DFT results

optB86b-vdW run on Cu1 K2 Nb1 S4 (space group Fddd, No. 70) finished: volume = 26 Å³ per atom; vs measured: volume = 26.50 Å³/atom (diffraction)
LAK run on K2 O3 Si1 (space group P2_1/c, No. 14) finished: volume = 17 Å³ per atom; vs measured: volume = 16.80 Å³/atom (diffraction)
DFT (PBEsol) run on CaC2-type LuC2 finished: volume = 12 Å³ per atom
vdW-DF2 run on KH (space group Fm-3m) finished: volume = 23 Å³ per atom; vs measured: volume = 23.15 Å³/atom (diffraction)
r2SCAN+D3 run on rock salt CsF (space group Fm-3m, No. 225) finished: volume = 27 Å³ per atom; vs measured: volume = 27.11 Å³/atom (diffraction)
revTPSS run on W5Si3-type V5Si3 finished: volume = 13 Å³ per atom; vs measured: volume = 13.21 Å³/atom (diffraction)
DFT (r2SCAN) run on A15 Cr3Ga (space group Pm-3n, No. 223) finished: volume = 14 Å³ per atom; vs measured: volume = 12.58 Å³/atom (diffraction)
DFT (PBEsol) run on Ir1 S2 (space group Pnma, No. 62) finished: volume = 16 Å³ per atom; vs measured: volume = 16.54 Å³/atom (diffraction)
DFT (LDA) run on Bi1 O12 P3 Pb3 (space group Cc, No. 9) finished: volume = 14 Å³ per atom
DFT (r2SCAN) run on CsCl-type GdRh finished: volume = 20 Å³ per atom; vs measured: volume = 20.27 Å³/atom (diffraction)
RPBE run on L12 Pd3Sn (space group Pm-3m) finished: volume = 17 Å³ per atom; vs measured: volume = 15.61 Å³/atom (diffraction)
RPBE run on zero-dimensional perovskite Cs4PbBr6 finished: volume = 51 Å³ per atom; vs measured: volume = 42.84 Å³/atom (diffraction)
revTPSS run on perovskite HoCoO3 finished: volume = 10 Å³ per atom; vs measured: volume = 10.27 Å³/atom (diffraction)
vdW-DF2 run on B2 PdAl (space group Pm-3m) finished: volume = 15 Å³ per atom
DFT (PBEsol) run on celestite (SrSO4) finished: volume = 13 Å³ per atom; vs measured: volume = 12.83 Å³/atom (diffraction)
DFT (r2SCAN) run on hexagonal NbSi2 finished: volume = 15 Å³ per atom; vs measured: volume = 14.60 Å³/atom (diffraction)
B3LYP run on Al1 O8 Te2 V1 (space group P2_1/c, No. 14) finished: volume = 14 Å³ per atom; vs measured: volume = 13.05 Å³/atom (298 K, diffraction)
vdW-DF3-opt2 run on VCl3 (space group R-3) finished: volume = 22 Å³ per atom; vs measured: volume = 22.62 Å³/atom (diffraction)
vdW-DF2 run on hexagonal YSi2 finished: volume = 21 Å³ per atom; vs measured: volume = 17.53 Å³/atom (diffraction)
optB88-vdW run on sillenite Bi12GeO20 finished: volume = 16 Å³ per atom; vs measured: volume = 15.82 Å³/atom (diffraction)
AM05 run on Na2WO4 (space group Fd-3m) finished: volume = 14 Å³ per atom; vs measured: volume = 13.59 Å³/atom (298 K, diffraction)
B3LYP run on alpha-CuInSe2 finished: volume = 26 Å³ per atom; vs measured: volume = 24.26 Å³/atom (diffraction)
r2SCAN-L run on Cl5 Ta1 (space group C2/m, No. 12) finished: volume = 28 Å³ per atom; vs measured: volume = 26.38 Å³/atom (193 K, diffraction)
B3LYP run on La2Ti2O7 (space group P21) finished: volume = 13 Å³ per atom; vs measured: volume = 12.65 Å³/atom (diffraction)